## HfVAlC in P-6m2, P3m1 order with 0% unlike pairs
PBE results
formation energy: -0.54 eV per atom

## AuAg3In3Ga in Amm2
PBE results
formation energy: -0.02 eV per atom

## RbLiCu2Te2 in P-3m1
PBEsol results
formation energy: -0.55 eV per atom

## PtGe2 in Pnnm
vdW-DF-cx results
remark: doubtful: it includes the strain energy of another functional's geometry
formation energy: -0.35 eV per atom

## CeZrNi4 in F-43m, cubic, -2% biaxial strain parallel to (001)
PBEsol results
electronic density of states near the Fermi level (within about 0.2 eV): 1.460 states/eV per atom
strain energy: 7.814 meV atom⁻¹
average in-plane normal stress (+ tensile, − compressive): -4.538 GPa

## W2Se3S, sheet
WC results
CBM depth below vacuum: 3.70 eV

## RuIrO4 in P21/c, monoclinic, -3% biaxial strain parallel to (001)
r2SCAN results
lattice constant a: 4.727 angstrom
b: 4.727 angstrom
unit cell dimension c: 5.011 angstrom
density: 10.60 g/cm³
nearest-neighbor distance averaged over all atoms: 1.959 angstrom
d_min(O–first shell): 1.954 angstrom

## MgZn3O4 in P3m1, -0.8% biaxial strain in the (0001) plane
rigid-ion Morse (force field) results
volume per atom: 11.7 A^3/atom

## Cu4ScGa3O8 in P-3m1, trigonal
MACE-MPA-0 (machine-learned potential) results
single-crystal elastic constant C44: 22.46 GPa

## TiCoSi in Pnma, orthorhombic
PBE results
volume per atom: 13.0 A^3/atom

## Rb2PdC2 in P-3m1, trigonal, +1.5% biaxial strain parallel to (0001)
PBE results
calculated band-gap energy: 1.49 eV
experimental value: Rb2PdC2 (P-3m1): optical gap = 2.77 eV (at the absorption edge's inflection point, at an unstated temperature, by diffuse reflectance, on a powder)

## BiSbTe3 in R3m, rhombohedral, 1.5 GPa
HSEsol results
calculated band-gap energy: 0.22 eV

## Ca6AuGa in C2/m, monoclinic
PET-OMAD-S (machine-learned potential) results
VRH shear modulus G: 12.80 GPa
Young's modulus (Voigt–Reuss–Hill average): 32.57 GPa

## Pb2SeTe in Pmc21, -1.5% biaxial strain in the (100) plane
PBEsol results
volume per atom: 30.7 A^3/atom

## CdHg4Te5 in I-4m2, tetragonal
r²SCAN+D4 results
volume per atom: 35.1 A^3/atom

## NbWCN in Pmma, -3% biaxial strain in the (001) plane
r2SCAN results
lattice constant a: 5.381 angstrom
b: 2.872 angstrom
unit cell dimension c: 5.221 angstrom
density: 12.46 g/cm³
nearest-neighbor distance averaged over all atoms: 2.151 angstrom
d_min(W–first shell): 2.140 angstrom

## NaIO2Br2 in Cmcm, orthorhombic
PBEsol results
volume per atom: 26.0 A^3/atom

## GeSi2N4 in Pm, +3% biaxial strain in the (001) plane, other dimensions held
GFN1-xTB (tight binding) results
directionally averaged hole effective mass (harmonic mean): 2.038 m₀
strain energy: 25.13 meV atom⁻¹
average in-plane normal stress (+ tensile, − compressive): 10.68 GPa

## NdNi3C in Pm-3m, cubic, 4.5 GPa
PBEsol results
volume per atom: 12.2 A^3/atom

## Os4GeSi3 in R3, rhombohedral
LDA results
volume per atom: 13.4 A^3/atom

## Ga3ScO6 in R3
PW91 results
electron band mass: 0.31 m₀

## CdSn4SeTe4 in I4mm, tetragonal
PBE results
volume per atom: 31.1 A^3/atom

## PbSrHf2O6 in Pmm2, on the lattice of BaSrHf2O6
r2SCAN results
calculated band-gap energy: 3.83 eV

## BiIn3O6 in R3, rhombohedral, +2% biaxial strain parallel to (0001)
HSE06 results
calculated band-gap energy: 2.80 eV